Computed values

Within r2SCAN, Y6MoO12 [R-3, No. 148] (spin polarisation off) is found to have a mass per unit volume of 5.33 g/cm³ and a cohesive energy (E_coh) of 6.95 eV atom⁻¹.
α-WB [I41/amd] was studied in r2SCAN, where its mass per unit volume equals 15.63 g/cm³, its cohesive energy (E_coh) equals 7.46 eV atom⁻¹ and its Fermi-level density of states equals 0.28 per eV per atom. As measured, WB (I41/amd) has a density of 15.2 g/cm³ (298 K) and a cohesive energy of 7.73 eV per atom (tetragonal, atomization energy from thermochemical data at 298 K).
Within r2SCAN, the (210) surface of TiVMo2 [Fm-3m] is found to have a surface energy σ of 2.6 J/m^2.
Within derived from HSE06, and from the study of doping limits (r²SCAN+rVV10, against HSE06's band edges), CaTm2Te4 [P2/m, No. 10] is found to have a width of the Fermi-level window between the doping limits of 1.45 eV.
Within r²SCAN+U, ilmenite-type LiTaO3 is found to have a mass per unit volume of 7.01 g/cm³. Experiment gives LiTaO3 (trigonal, R3c) a density of 7.45 g/cm³ (single crystal, 298 K).
Within r2SCAN, the Gd2O2Te (001) surface [I4/mmm, No. 139] (remark: may be polar) is found to have a surface energy σ of 1.6 J/m^2.
Within r2SCAN, the Ti3BiTe (001) surface [P4/nmm, No. 129] is found to have a surface energy σ of 0.1 J/m^2.
Mn6Ga29 [P-1, No. 2] was studied in r2SCAN, where its shear modulus equals 52 GPa and its E equals 127 GPa.
Within PBE0, CaZr(BO3)2 [R-3, No. 148] is found to have a heat of formation of -3.1 eV atom⁻¹.
Within r2SCAN, the SrAg2Se2 (10-11) surface [P-3m1, No. 164] is found to have a surface energy σ of 0.3 J/m^2.
Within r²SCAN+rVV10, TmCoO3 [Pnma, No. 62] is found to have a mean atomic volume of 10 Å3/atom. Experimentally, it has a volume of 10.13 Å³/atom (diffraction).
Within r2SCAN, NaNd(SeO4)2 [P-1, No. 2] is found to have a mean atomic volume of 14 Å3/atom.